DFT results

crystal & space group & system & theory & remark & V/N [Å3/atom] & measured \\
\hline
rhombohedral Ra2LaSbO6 & R-3 & uniaxial strain ∥ [11-20]: -0.75% & GGA-PBEsol & - & 16.4 & - \\
trigonal SrSn2 & P-3m1 & - & SG4 & - & 31.9 & - \\
monoclinic YSc2In3TeS5 & Cm & - & MACE-MPA-0 (machine-learned potential) & - & 26.9 & - \\
tetragonal Hf2InAlC & P4/mmm & - & r²SCAN & - & 16.9 & - \\
tetragonal WNbMoAl & P4mm & - & HSEsol & - & 15.8 & - \\
trigonal SnGeSi & P3m1 & -1% equibiaxial strain in (0001) & SevenNet-l3i5 (machine-learned potential) & - & 25.7 & - \\
monoclinic yttrium(III) oxide & - & uniaxial strain ∥ [100]: +2.25% & HSE06 & - & 13.8 & unstrained Y2O3 (Ia-3): volume 14.90 Å³/atom (295 K, diffraction) \\
cubic ZrAu2Zn & Fm-3m & - & PET-OMAD-S (machine-learned potential) & - & 17.3 & - \\
cubic Ti3Ag & Pm-3n & -1% equibiaxial strain in (001) & HSE06 & - & 16.5 & unstrained Ti3Ag (P4/mmm): volume 17.31 Å³/atom (diffraction) \\
cubic Cs2NaIrCl6 & Fm-3m & - & r²SCAN & - & 27.4 & - \\
CuAu-ordered CuAlSe2 & P-4m2 & +0.8% uniaxial strain along [110] & vdW-DF-cx & - & 21.4 & unstrained CuAlSe2 (I-42d): volume 21.54 Å³/atom (diffraction) \\
monoclinic lutetium orthoniobate & P2/c & - & r²SCAN & - & 11.8 & - \\
monoclinic ordered Si1.5Ge0.5C3 & Cm & - & GGA-PBEsol & - & 10.0 & - \\
orthorhombic TaW3 & Cmcm & - & GGA-PBEsol & - & 16.1 & - \\
tetragonal PtPd2Li & P4/mmm & - & WC & - & 14.1 & - \\
Ti3Pt4 & I4/mmm & -1.6% uniaxial strain along [100] & MEAM (force field) & - & 15.8 & - \\
monoclinic SrCa4CdSe6 & C2/m & -1.2% equibiaxial strain in (010) & mBEEF & - & 26.7 & - \\
Ta2WRu & F-43m & - & TM & - & 16.1 & - \\
trigonal Pb2BO3Br & P321 & - & TPSS & - & 21.2 & - \\
cubic NbRuP & F-43m & - & r²SCANh & - & 16.3 & - \\
Cr3Al & Fm-3m & - & GGA-PBEsol & doubtful & 12.4 & - \\
MgScCu4 & F-43m & +1% uniaxial strain along [111] & GGA-PBEsol & - & 14.2 & - \\
Cu2ScInS3Te & P1 & - & PET-OMat-S (machine-learned potential) & - & 23.1 & - \\
tetragonal NaLi2SeCl & I4mm & - & LAK & - & 22.0 & - \\